According to r2SCAN, LiCu3TiS4 (P-43m) has an E_form of -0.97 eV per atom.
At the r2SCAN+U+rVV10 level, K2MnCl4 (potassium tetrachloromanganate(II)) (Cmce) shows an E_form of -1.99 eV per atom.
According to r2SCAN, Np3Ni4Ge4 (Immm) has an E_form of -0.56 eV per atom.
At the PBE level, lanarkite-type lead oxymolybdate shows an E_form of -1.67 eV per atom. In the lab, Pb2MoO5 (C2/m) shows a formation enthalpy of -1274 kJ/mol (298.15 K, solution calorimetry).
At the r2SCAN level, Sr2NiIrO5 (P4/mmm) (no spin) shows an E_form of -1.83 eV per atom.
At the PBE level, Pt3Ga (Imma) shows an E_form of -0.44 eV per atom. As measured, Pt3Ga (Pm-3m) has a formation enthalpy of -165 kJ/mol (powder, direct synthesis calorimetry at 1373 K).
At the r2SCAN level, K2CrO3 (Cmc2_1) shows an E_form of -2.02 eV per atom.
According to r2SCAN+U, Na3CrF6 (trisodium hexafluorochromate) (R3) has an E_form of -3.07 eV per atom.
At the r2SCAN level, Rb2SnTeO6 (P-31c) shows an E_form of -1.63 eV per atom.
At the r2SCAN+U level, Li3Cr2O5 (C2/m) shows an E_form of -2.30 eV per atom.
According to r2SCAN+D4, P3NF6 (P6_3/m) has an E_form of -2.00 eV per atom.
At the r2SCAN+rVV10 level, Ba2AuN (Pbcm) shows an E_form of -0.71 eV per atom.